Computed values

double perovskite IrMgNd2O6 | HSE06 hybrid DFT (remark: 4f moments left out) | sizes of the largest moments within atomic spheres (Ir) 0.51 μB
Cl5O2U2 [Cmmm] | HSE06 hybrid DFT | sizes of the largest moments within atomic spheres (U) 1.57 μB
AsBr6CuTl [C2] | HSE06 hybrid DFT | sizes of the largest moments within atomic spheres (Cu) 0.55 μB
ramsdellite MnO2 [Pnma] | HSE06 hybrid DFT | sizes of the largest moments within atomic spheres (Mn) 2.61 μB; vs measured: MnO2 (P42/mnm): ordered moment = 2.34 μB (for Mn)
Cl10Cs3NRe2 [I4/mmm] | HSE06 hybrid DFT | sizes of the largest moments within atomic spheres (Re) 0.85 μB | sizes of the largest moments within atomic spheres (N) 0.37 μB
CeCsI6K2 [R3] | HSE06 hybrid DFT | sizes of the largest moments within atomic spheres (Ce) 1.01 μB
Cu2F7Rb3 [I4/mmm] | HSE06 hybrid DFT | sizes of the largest moments within atomic spheres (Cu) 0.84 μB
Pa2S3Y [I4/mmm] | HSE06 hybrid DFT | sizes of the largest moments within atomic spheres (Pa) 0.81 μB
CsH5O12P3Re [P-1] | HSE06 hybrid DFT | sizes of the largest moments within atomic spheres (Re) 0.79 μB
MnTcO4F [C2/m] | HSE06 hybrid DFT | sizes of the largest moments within atomic spheres (Mn) 4.09 μB
Cs3TlV2Br9 [C2/m] | HSE06 hybrid DFT | sizes of the largest moments within atomic spheres (V) 2.52 μB
CrGaO6V [P4_2nm] | HSE06 hybrid DFT | sizes of the largest moments within atomic spheres (Cr) 1.73 μB
SrAlF6 [R-3m] | HSE06 hybrid DFT | sizes of the largest moments within atomic spheres (F) 0.16 μB
CFeNa2O7P [P2_1/m] | HSE06 hybrid DFT | sizes of the largest moments within atomic spheres (Fe) 4.05 μB
Ba3Li2O6U [C2/m] | HSE06 hybrid DFT | sizes of the largest moments within atomic spheres (U) 0.88 μB
RbCeZn2Cl8 [R-3] | HSE06 hybrid DFT | sizes of the largest moments within atomic spheres (Ce) 0.98 μB
CrMnO6Y2 [P2_1/c] | HSE06 hybrid DFT | sizes of the largest moments within atomic spheres (Mn) 3.31 μB | sizes of the largest moments within atomic spheres (Cr) 2.42 μB
As4Cu3K2O12 [C2/m] | HSE06 hybrid DFT | sizes of the largest moments within atomic spheres (Cu) 0.76 μB
Ca2BiO4 [Fd-3m] | HSE06 hybrid DFT | sizes of the largest moments within atomic spheres (O) 0.19 μB
CuLi4O6W [C2] | HSE06 hybrid DFT | sizes of the largest moments within atomic spheres (Cu) 0.74 μB
Pr5Fe2O12 [C2/m] | HSE06 hybrid DFT (remark: 4f moments left out) | sizes of the largest moments within atomic spheres (Fe) 3.13 μB
Ba4Mn3ScO12 [R-3m] | HSE06 hybrid DFT | sizes of the largest moments within atomic spheres (Mn) 2.56 μB | sizes of the largest moments within atomic spheres (O) 0.14 μB
SbSe3Ti [Pnma] | HSE06 hybrid DFT | sizes of the largest moments within atomic spheres (Ti) 0.81 μB
CaCu3O12Sn4 [Im-3] | HSE06 hybrid DFT | sizes of the largest moments within atomic spheres (Cu) 0.74 μB